Computed values

According to LDA, CaAl₂Te₄ in Cccm, no. 66 has a calculated bandgap of 1.27 eV. At the HSE06+D3(BJ) level, GeSiC2 in P-6m2 (at 1.5 GPa) shows a calculated bandgap of 2.14 eV. According to LDA, CdGeP₂ chalcopyrite (-3% biaxial (110) strain at constant perpendicular cell length) has a calculated bandgap of 0.97 eV. Experiment gives unstrained CdGeP2 (I-42d) a band gap of 1.8 eV (0 K). At the B3LYP level, Cd2STe in P-4m2 (+3.6% uniaxial strain along [100], other dimensions held) shows a calculated bandgap of 1.41 eV. According to PBEsol+DMFT, TaZrTi₂N₄ in Pmm2, no. 25 has a calculated bandgap of 0.00 eV. At the HISS level, Ti₂TaC₃ in Immm, no. 71 shows a calculated bandgap of 0.00 eV. At the PBEsol+D3(BJ) level, Al5P3Sb2 in R3m shows a calculated bandgap of 0.15 eV. At the HSE level, HfTa₃C₂N₂ in P3m1, no. 156 shows a calculated bandgap of 0.00 eV. According to HSE, FeCo₂AlC in P4/mmm, no. 123 (-1% equibiaxial strain in (100)) has a calculated bandgap of 0.00 eV. At the DD-RSH-CAM level, MgHg₂Zn₃Te₆ in P3m1, no. 156 shows a calculated bandgap of 1.36 eV. At the LDA level, delafossite AgAlO₂ in R3̄m, no. 166 shows a calculated bandgap of 1.66 eV. As measured, it has an optical gap of 3.6 eV (powder, diffuse reflectance). According to DD-RSH-CAM, K₂LiYI₆ in R3, no. 146 has a calculated bandgap of 5.64 eV. According to BEEF-vdW, Sr₂ZnCdO₂Te₂ in Cm, no. 8 has a calculated bandgap of 1.40 eV. At the AM05 level, Ag5Li in Pmmm shows a calculated bandgap of 0.00 eV. At the GGA-PBEsol level, SnTi₂Se₆ in R3̄, no. 148 shows a calculated bandgap of 0.00 eV. According to DD-RSH-CAM, BSiAsN₄ in R3, no. 146 (keeping the BSiPN₄ lattice) has a calculated bandgap of 7.29 eV. At the TASK level, Al₄S₄TeSe in Cm, no. 8 (-4.5% biaxial (100) strain at constant perpendicular cell length) shows a calculated bandgap of 1.37 eV. At the HISS level, Pb₃ZnSe₄ in I4̄2m, no. 121 (keeping the Hg₃ZnSe₄ lattice) shows a calculated bandgap of 0.27 eV. At the HSE level, BeCdO₂ in Pmc2₁, no. 26 shows a calculated bandgap of 2.77 eV. At the LDA level, NbTi₂C₂N in P3m1, no. 156 shows a calculated bandgap of 0.00 eV. According to DD-PBE0, Y₂S₃ in C2/c, no. 15 has a calculated bandgap of 2.98 eV. In the lab, Y2S3 (monoclinic, P21/m) shows a band gap of 2.58 eV. According to DD-r2SCANH, TaIrSi in F4̄3m, no. 216 (-0.75% equibiaxial strain in (001)) has a calculated bandgap of 1.24 eV. According to GGA-PBEsol, BaZnAl₃ in I4mm, no. 107 has a calculated bandgap of 0.00 eV. At the HSE level, Ti₆HfAl in P6̄m2, no. 187 shows a calculated bandgap of 0.00 eV.